Mg2(PO4)(OH) [Pnma], at 300 K by r2SCAN -> phonon frequency below which 50% of the heat is carried 86 cm^-1
amorphous Ti0.8Ga0.2O1.63N0.18 on 4H-SiC by r2SCAN (remark: a learned potential made the glass) -> gate insulator density ρ_ins 3.681 g cm⁻³, relative permittivity of the insulating film at optical frequencies 4.851
Pd15AuBi4 [P4/mmm, #123], 197Au Mössbauer effect by r2SCAN -> QS(Au) 0.38 mm/s, principal component of the electric field gradient at the gold site 3.55 ×10²¹ V/m², Au quadrupolar asymmetry parameter ηQ 0.00
Sr6GeN2 [C2/m, #12] by r2SCAN+rVV10 -> Ge 4s PDOS per atom integrated over occupied states 1.7, DOS-weighted average of E − E_VBM over occupied Ge 4s states -7.44 eV, Ge 4p PDOS per atom integrated over occupied states 4.3, DOS-weighted average of E − E_VBM over occupied Ge 4p states -1.08 eV, N 2p PDOS per atom integrated over occupied states 4.9, DOS-weighted average of E − E_VBM over occupied N 2p states -1.73 eV
W2SeS3 [Pm, #6], sulfur antisite on the tungsten site, Wyckoff position 1b at (0.49, 0.5, 1.0) by HSE06 -> (0/−1) charge transition level above the VBM 0.77 eV, (0/−1) charge transition level below the CBM 0.76 eV, (−1/−2) charge transition level above the VBM 1.31 eV, (−1/−2) charge transition level below the CBM 0.23 eV
AgTeO3 [P2_1/m, #11], tellurium monovacancy by HSE06 -> (0/−1) charge transition level above the VBM 0.65 eV, (0/−1) charge transition level below the CBM 2.04 eV, (−1/−2) charge transition level above the VBM 1.17 eV, (−1/−2) charge transition level below the CBM 1.52 eV, (−2/−3) charge transition level above the VBM 1.70 eV, (−2/−3) charge transition level below the CBM 0.99 eV
Hf3ZrCo4 [R-3m, #166] by r2SCAN + spin-orbit coupling -> zirconium orbital moment m_orb for S ∥ c -0.029 μB, Zr orbital magnetic moment (spin quantization axis along a) -0.034 μB
MnNi3Cu4 [C2/m, #12] by r2SCAN + spin-orbit coupling -> mL(Mn) with the spin axis along [0.23 −0.75 1] 0.018 μB, mL(Mn) with the spin axis along [0.03 1 0.25] 0.017 μB
Hf3O3N2 [Cmcm, #63], substitutional erbium on the hafnium site, 4c position, (x, y, z) = (0, 0.19, 0.25), growth chemical potentials minimizing the defect's E_form by r2SCAN with HSE06 band edges (remark: further charges may be stable) -> defect formation enthalpy with the Fermi energy at midgap 0.91 eV
Ba3SrCa2Te6 [C2/m] by HSE06 + spin-orbit coupling -> undoped thermopower S at 900 K with relaxation time inversely proportional to the DOS -166 μV K⁻¹
CuInW2O8 [C2/c, #15], substitutional niobium on the tungsten site, in the growth limit that most favours this defect by r2SCAN with HSE06 band edges -> defect formation enthalpy with the Fermi energy at midgap -0.04 eV
FeSnIrO6 [P-31c] by r2SCAN+U -> principal component of the electric field gradient at the iridium site 9.79 ×10²¹ V/m², Ir quadrupolar asymmetry parameter ηQ 0.00
FeVSe2 [P2_1/c, #14] by r2SCAN -> AFM ordering temperature (TN) 679 K, magnon band width 575 meV, spin-wave velocity along the fastest direction 19 km/s, lowest spin-wave speed c_min 3.5 km/s
DyRh4B4 [P4_2/nmc, #137] by r2SCAN -> real part of the relative permittivity at 633 nm -0.27
Sr3Ta6Si4O26 [P-62m], Fe on Ta's site, in the growth that favours it most by r2SCAN with HSE06 band edges (remark: further charges may be stable) -> defect formation energy at the valence band maximum (q = +3) 0.35 eV, defect formation energy at the valence band maximum (q = +2) 0.20 eV, defect formation energy at the valence band maximum (q = +1) 1.26 eV
Li2AgNpSe4 [P2/m] by r2SCAN -> E_form -1.15 eV per atom
a-Fe-B-C-Co (20 at.% B, 9 at.% C and 9 at.% Co, balance Fe) by r2SCAN (remark: a learned potential made the glass; the density missed its lab check) -> mean coordination by solid-angle shells 11.670, mean bond length by solid-angle shells 2.406 Å
2H-AgInO2 [P63/mmc] by GW (G₀W₀@r2SCAN) -> calculated band-gap energy (incl. SOC) 2.00 eV; vs lab value: AgInO2 (R-3m): optical gap 1.9 eV (optical onset)
BaSbO2Cl [Cmcm, #63], substitutional iron on the antimony site, in the growth limit that most favours this defect by r2SCAN with HSE06 band edges -> defect formation energy at the valence band maximum (q = +1) 0.12 eV, defect formation energy at the valence band maximum (q = 0) 0.56 eV
Sn7GeO16 [Immm, #71], interstitial germanium, in the growth limit that most favours this defect by r2SCAN with HSE06 band edges (remark: further charges may be stable) -> defect formation energy at the valence band maximum (q = +2) -1.92 eV, defect formation energy at the valence band maximum (q = +1) 0.83 eV
BaAl [R-3m, #166] by r2SCAN+rVV10 -> net magnetic moment μ 0.00 μB per atom
Sr2AuSn6 [Amm2, #38], 197Au Mössbauer effect by r2SCAN -> QS(Au) -0.97 mm/s, principal component of the electric field gradient at the gold site -9.05 ×10²¹ V/m², Au quadrupolar asymmetry parameter ηQ 0.20
α-GeTe [R3m] by r2SCAN -> bulk modulus 32 GPa; vs lab value: bulk modulus 35 GPa (synchrotron powder XRD in a diamond anvil cell)
NaSn3SbTe5 [R3m, #160] by r2SCAN+rVV10 -> Sb quadrupolar coupling constant CQ (absolute value) 1.19 MHz, frequency of the uppermost Sb NQR line 0.357 MHz
Sc5ZrC4 [C2/m, #12] by r2SCAN -> ΔE_hull 20 meV/atom, cohesive energy (E_coh) 6.29 eV per atom, N(EF) 0.19 per eV per atom, Sommerfeld constant without mass enhancement 4.5 mJ/(mol K²)
C14H16N2O8Zn [P-1, #2] by r2SCAN+rVV10 shifted to the HSE06 gap -> νd 8.0
YIr2AlB [Cmcm, #63], 193Ir Mössbauer effect by r2SCAN -> QS(Ir) -3.11 mm/s, principal component of the electric field gradient at the iridium site -20.1 ×10²¹ V/m², Ir quadrupolar asymmetry parameter ηQ 0.09
Ir3PtGa4 [P4/mmm, #123] by r2SCAN -> principal component of the electric field gradient at the platinum site 8.96 ×10²¹ V/m², Pt quadrupolar asymmetry parameter ηQ 0.00
K2MgOs3O12 [R-3m, #166] by HSE06 -> calculated electronic band gap 0.52 eV
Sc5MgCo4 [P4/mmm, #123] by r2SCAN + spin-orbit coupling -> magnetocrystalline anisotropy constant -0.024 MJ/m³, magnetic anisotropy ΔE -0.0064 meV per magnetic atom
melt-quenched amorphous TiO2, hydrogen interstitial defect, arithmetic mean over sites by HSE06 (remark: this method missed its lab check; a learned potential made the glass; only 1 of 12 sites gave a value) -> vertical defect level above Ev, charge state -1 to 0 0.32 eV, vertical CTL (-1 → 0) depth from the CBM 3.95 eV
Rb3AcU2Te6 [C2/m, #12] by r2SCAN+rVV10 shifted to the HSE06 gap -> direct absorption onset at α = 10 μm⁻¹ 3.47 eV